Compound, Symmetry, Case, Functional, Remark, Computed band gap [eV], experimental value
LaLuO3 (lanthanum lutetium oxide), -, "(11-20)-oriented slab, thickness: approx. 8 Å, indexing: ordered cell", PBE0@PBE, -, 5.06, -
rubidium iron arsenide (RbFe2As2), "I4/mmm, no. 139", "(101)-oriented surface, 7.2-Å-thick slab", PBEsol, -, 0.00, "bulk RbFe2As2 (I4/mmm): band gap = 0 eV (a metal, no gap)"
HgSe (mercury selenide), -, "(110)-oriented slab, thickness ~9 Å, Te replacing the outermost Se atoms", PBEsol, -, 0.42, -
ordered Ga0.5Al0.5As, "R3m, no. 160", -, HSE06, -, 1.90, -
PtNiCu2 intermetallic, "Cm, no. 8", "(010)-oriented surface, 5.3-Å-thick slab", BLYP, -, 0.00, -
α-quartz SiO2, P3221, -, HSE06@PBE, -, 7.67, band gap = 8.9 eV (α-quartz)
AlBN2, P3m1, -, HSE06@PBE, -, 5.54, -
lanthanum bismuth aluminum oxide (La3BiAl4O12), "Im-3m, no. 229", -, r2SCAN, -, 4.31, -
Hf3ZrSe6S2, -, atomically thin sheet, PBE0@PBE, -, 2.16, -
CuPt-ordered In0.5Ga0.5P, "R3m, no. 160", -, HSE06@PBE, -, 1.48, "band gap = 1.85 eV (CuPt-ordered, 298 K, ordered alloy, smallest gap observed)"
ordered In0.5Ga0.5N, "P3m1, no. 156", "(11-20)-oriented surface, 8.4-Å-thick slab", HSE06@PBE, -, 1.71, "In0.5Ga0.5N (alloy, wurtzite, P63mc): band gap = 1.75 eV (film, 295 K, optical absorption)"
Al3GaP2As2, "Pm, no. 6", -, HSE06@PBE, -, 2.01, -
strontium lead fluoride (SrPbF4), "R-3m, no. 166", "(11-20)-oriented surface, 4.2-Å-thick slab", HSE06@PBE, -, 6.56, -
ordered Sn0.5Ge0.5Se, "P2_1/m, no. 11", "atomically thin sheet, thickness 1 layer", HSE06@PBE, -, 1.23, -
corundum-type indium oxide, -, "(0001)-oriented surface, 4.9-Å-thick slab", HSE06@PBE, -, 2.66, "bulk In2O3 (corundum (α), R-3c): optical gap = 3.7 eV"
3R-molybdenum disulfide, -, "atomically thin sheet, thickness 1 layer", non-SCC DFTB+LJ (tight binding), -, 2.14, -
alpha-PbO2-type germanium dioxide, -, "(100)-oriented surface, 6.5-Å-thick slab", HSE06@PBE, -, 3.58, "bulk GeO2 (rutile, P42/mnm): band gap = 4.68 eV"
Nb2W2S3Se4Te, "Cm, no. 8", -, GFN1-xTB (tight binding), -, 0.00, -
Pb4HfZrTi2O12, "I4mm, no. 107", -, PBEsol, -, 1.66, -
Hg2ZnTeS2, "Imm2, no. 44", "(100)-oriented surface, 4.3-Å-thick slab", r2SCAN, -, 1.93, -
ZnO (zinc oxide), -, "(10-10)-oriented slab, ca. 11 Å thick", HSE06@PBE, -, 2.51, -
BiSbSe3, "R3m, no. 160", -, HSEsol, -, 0.48, -
InBAsP, Pmn21, "(100) surface, 3.7 Å film", HSE06@PBE, -, 1.97, -
perovskite magnesium metagermanate, "Pnma, no. 62", "(100)-oriented surface, 7.7-Å-thick slab", HSE06@PBE, -, 3.67, "bulk MgGeO3 (Pbca): optical gap = 5.68 eV (polycrystal, 295 K, diffuse reflectance)"
Pt2Ni3 intermetallic, "C2/m, no. 12", "(001)-oriented surface, 12.6-Å-thick slab", PBE, -, 0.00, -
Sb6Se2Te7, "C2/m, no. 12", -, HSE06, -, 0.44, -
ordered GeTe0.25S0.75, "R3m, no. 160", -, PBEsol, doubtful, 0.82, -
CoCuGe2, Pmn21, "(100) surface, 5.2 Å film", vdW-DF2, -, 0.00, -
LaYS3 (lanthanum yttrium sulfide), "P3m1, no. 156", "(11-20)-oriented surface, 9.0-Å-thick slab", HSE06@PBE, -, 3.35, bulk LaYS3 (P21/m): band gap = 2.0 eV (at an unstated temperature)
ferroelectric orthorhombic hafnium oxide, -, "(100)-oriented surface, 10.5-Å-thick slab", LDA, "doubtful: the cells may differ in a second way, such as a distortion that only some of them made, so their differences needn't come from the stated change", 3.92, bulk HfO2 (phase not stated): band gap = 5.6 eV
Cu2HfP2, P-3m1, -, LDA, -, 0.00, -
W2TiMoSe8, Pmm2, -, r²SCAN+D3(BJ), -, 0.00, -